Mg4Ba2P2SbAs (space group I4mm) by SevenNet-l3i5 (machine-learned potential) → single-crystal elastic constant C44 4.01 GPa, Poisson's ratio νH in the Hill approximation 0.351
Zn2La3Sr (space group P4/mmm) by WC → density of states N(E) averaged over approximately EF ± 0.2 eV 1.285 states/eV per atom
D03-ordered triiron aluminide, under biaxial strain of -1% in the (001) plane by SevenNet-0 (machine-learned potential) → minimum optical phonon frequency ω_min at the Γ point (imaginary modes negative) 146.1 1/cm
ZrMoS4 (space group Pmmn), +1.2% uniaxial strain along [100] by rVV10 → minimum optical phonon frequency ω_min at the Γ point (imaginary modes negative) 23.17 1/cm
NbHf2LuO8 (space group I-4) by MACE-MPA-0 (machine-learned potential) → single-crystal elastic constant C11 357.6 GPa, single-crystal elastic constant C12 112.2 GPa, single-crystal elastic constant C13 87.79 GPa, single-crystal elastic constant C33 311.7 GPa, single-crystal elastic constant C44 27.95 GPa
CuNb (space group P4/mmm) by PBEsol → polycrystalline transverse sound velocity 2.595 km/s, Debye temperature (elastic) 356.4 K
HfSr2S4 (space group Pbam) by r²SCAN → E_form -2.20 eV per atom
Sn2AuCo (space group P-3m1) by r²SCAN → atomic volume 19.3 Å3/atom
B3 beryllium monosulfide, under biaxial strain of +2% in the (110) plane by GW (G₀W₀@PBEsol) → computed VBM–CBM gap 4.32 eV; vs observed: unstrained BeS (F-43m): band gap 5.5 eV
Ta5As2P3 (space group P-6m2) by HSE06 → density of states N(E) averaged over approximately EF ± 0.2 eV 0.107 states/eV per atom
La2RbCsO4 (space group P-6m2) by r²SCAN+D3(BJ) → directional harmonic mean hole mass ⟨1/mh*⟩⁻¹ 1.612 m0
PdSe2 (space group Pa-3), +1.5% biaxial strain in the (001) plane by OFR2 → atomic volume 19.9 Å3/atom; vs observed: unstrained PdSe2 (Pbca): volume 21.20 Å³/atom (diffraction)